| formula | symmetry | system | method | remark | result | experiment |
|---|---|---|---|---|---|---|
| CsRb2ReO4 | I-42m | - | MACE-MPA-0 (machine-learned potential) | - | G_VRH 9.41 GPa; VRH-averaged elastic modulus E 25.69 GPa; second-order elastic constant C11 67.44 GPa; second-order elastic constant C12 30.90 GPa; second-order elastic constant C13 19.99 GPa; second-order elastic constant C33 32.96 GPa | - |
| Ti3Si | Fm-3m | - | RPA@PBEsol | doubtful: it includes the strain energy of another functional's geometry | formation energy from the elements -0.3 eV/atom | - |
| CdNbI4 | C2/m | +0.75% shear strain between [001] and [010] | DFT (LDA) | - | computed bandgap energy 0.0 eV | - |
| Hf3ZrNi4Ga2Sb2 | C2 | -1.2% uniaxial strain along [001] | DFT-PBEsol | - | cell volume per atom 17 Å³ per atom | - |
| Cu6SiGe | Pmm2 | -3% uniaxial strain along [100] | MACE-MPA-0 (machine-learned potential) | - | ΔE vs. the undeformed cell 4.405 meV atom⁻¹; uniaxial stress σ (positive in tension) -3.873 GPa | - |
| AlIn5Co6 | Cmmm | - | DFT-PBEsol | - | bulk modulus B 155 GPa | - |
| CuC2N3 | Cmcm | - | rev-vdW-DF2 | - | cell volume per atom 13 Å³ per atom | - |
| SnNbTiHf | P4mm | - | PET-MAD-S 1.6 (machine-learned potential) | - | bulk modulus B 117 GPa | - |
| PtCrHf2 | P4/mmm | - | OFR2 | - | electronic DOS in a window of about ±0.2 eV centered on the Fermi energy 0.631 states/eV per atom; mean Fermi speed 4.205 10⁵ m/s; spin polarisation near the Fermi level -46.22 %; largest local spin magnetic moment μ_spin 0.824 μB | - |
| InCrF6 | R-3 | - | DFT-HSE06 | - | largest local spin magnetic moment μ_spin 2.858 μB | - |
| C5H5N3O | P-1 | at 6 GPa | MACE-MPA-0+D3(BJ) (machine-learned potential) | - | cell volume per atom 8 Å³ per atom | C5H5N3O (P-1) at ambient pressure: volume 9.55 Å³/atom (10 K, diffraction) |
| GaAgP2Se6 | P-31c | -0.5% biaxial strain in the (0001) plane | r2SCANh | - | computed bandgap energy 1.5 eV | unstrained GaAgP2Se6 (β, trigonal): band gap 1.91 eV |
| CoRu | R-3m | at 9 GPa | r2SCAN-L | - | electronic DOS in a window of about ±0.2 eV centered on the Fermi energy 1.374 states/eV per atom; mean Fermi speed 4.025 10⁵ m/s | - |
| Ga4NAs2Bi | R3m | - | PET-OMat-S (machine-learned potential) | - | cell volume per atom 23 Å³ per atom | - |
| MoPbBa2O6 | I4/m | - | optB88-vdW | - | orientationally averaged effective hole mass (harmonic average) 0.386 m_e | - |
| WRu6Si5 | Cmmm | - | DFT-PBEsol | - | Debye characteristic temperature from elastic data 431.9 K | - |